DFT results

1. chalcopyrite CdSiAs2 (I-42d, tetragonal), uniaxial ε_[001] = +2%, ε_⊥ = 0: HSE06 mean distance to the closest neighbouring atom 2.450 Å, distance from arsenic to the closest atom in its first coordination shell 2.379 Å, longest center-to-vertex distance in the As coordination polyhedron 2.664 Å
2. S3 Se4 Zn7 (Imm2, orthorhombic), biaxially strained by +1% in the (001) plane, cell otherwise fixed: r2SCAN effective mass of electrons 0.15 mₑ
3. C2 Ge1 O4 (C2/c, monoclinic): HSE06 calculated band gap E_g 3.99 eV
4. CoNi6AgAl8 (Cmmm): PBEsol DOS near E_F (about ±0.4 eV) 0.435 states/eV per atom, spin polarization near E_F -2.14 %, maximum site-projected spin moment 0.344 Bohr magnetons
5. Pt2 Si1 (I4/mmm, tetragonal), +2.4% (100) biaxial strain: r2SCAN+D3(BJ)-ATM+SOC DOS near E_F (about ±0.2 eV) 0.243 states/eV per atom, average electron speed at the Fermi level 10.47 10⁵ m/s, E(ε) − E(0) 12.59 meV/atom, average in-plane stress (tensile positive) 4.929 GPa
6. defect chalcopyrite HgGa2Se4 (I-4, tetragonal), under uniaxial strain of +3% in the [001] direction: r2SCAN average transverse strain -1.153 %
7. F6 Mo1 Pb1 (R-3, rhombohedral): r2SCAN (remark: doubtful: it includes the strain energy of another functional's geometry) formation enthalpy -2.63 eV/atom
8. Ba5BiPO2 (Cm): HSE06 mean atomic volume 32.5 A^3/atom
9. GaAsO3 (R3m): r2SCAN mean atomic volume 12.5 A^3/atom
10. ZrWCoSi2 (I-4m2): rMS-RPBEl (remark: doubtful: it includes the strain energy of another functional's geometry) formation enthalpy -0.34 eV/atom
11. ordered PbHf0.5Zr0.5O3 (Fm-3m, cubic): r2SCAN effective mass of electrons 0.29 mₑ
12. ordered Ga2S2Se0.5Te0.5 (C2/m, monoclinic), at a pressure of 6 GPa: LDA DOS near E_F (about ±0.2 eV) 0.400 states/eV per atom
13. B1 C5 Cl2 Mn1 O5 (Fdd2, orthorhombic), at a pressure of 3 GPa: HSE06+D3 lattice parameter a 6.317 Å, cell length b 22.60 Å, length of lattice vector c 11.47 Å, ρ 2.246 g cm⁻³, mean distance to the closest neighbouring atom 1.320 Å, distance from oxygen to the closest atom in its first coordination shell 1.140 Å [lab value: B1 C5 Cl2 Mn1 O5 (Fdd2): a = 6.776, b = 23.778, c = 12.024 Å (173 K, diffraction, on the paper's own axes)]
14. S3 Se3 Sn2 Ti1 (R3, rhombohedral), under uniaxial strain of +1% in the [11-20] direction: HSE06+D3 average transverse strain -0.310 %
15. ordered PbS0.25Se0.25Te0.5 (Imm2, orthorhombic): PBEsol formation enthalpy -0.41 eV/atom
16. Heusler TaCo2Al, +1% (110) biaxial strain: PBEsol magnetization M 0.49 Bohr magnetons per atom [lab value: unstrained TaCo2Al (L2_1, Fm-3m): saturation moment per atom 0.375 μB]
17. Co1 O2 Pt1 (R-3m, rhombohedral), strained +1.12% in shear between [1-100] and [0001]: SOGGA11 DOS near E_F (about ±0.2 eV) 0.175 states/eV per atom, average electron speed at the Fermi level 6.296 10⁵ m/s, E(ε) − E(0) 0.305 meV/atom, shearing stress 0.834 GPa
18. Ir1 Ru1 Sc2 (Fm-3m, cubic): LDA C44 74.00 GPa, VRH Poisson's ratio 0.307, v_L (polycrystal) 5.351 km s⁻¹, transverse acoustic velocity v_T in polycrystalline form 2.825 km s⁻¹, Debye temperature from elastic wave velocities 376.9 K
19. 4H-ZnS (P63mc, hexagonal), +1% (11-20) biaxial strain: r2SCAN median optical transition energy 6.792 eV, E(ε) − E(0) 1.586 meV/atom, average in-plane stress (tensile positive) 1.433 GPa
20. In5 N2 Sb3 (Imm2, orthorhombic), under uniaxial strain of +0.8% in the [010] direction: r2SCAN DOS near E_F (about ±0.2 eV) 0.236 states/eV per atom, E(ε) − E(0) 0.357 meV/atom, uniaxial tensile stress (negative in compression) 0.732 GPa
21. Hf1 S1 (P63/mmc, hexagonal): r2SCAN bulk modulus B_0 158 GPa
22. F4 Ni1 Rb2 (I4/mmm, tetragonal), FM configuration: PBEsol magnetization M 0.29 Bohr magnetons per atom
23. C5H10CdN4O4S2 (P212121, orthorhombic), at a pressure of 4 GPa: HSE06+D3(BJ) mean atomic volume 9.5 A^3/atom
24. MgIr2CoC (P4/mmm): LDA DOS near E_F (about ±0.2 eV) 0.642 states/eV per atom, maximum site-projected spin moment 0.001 Bohr magnetons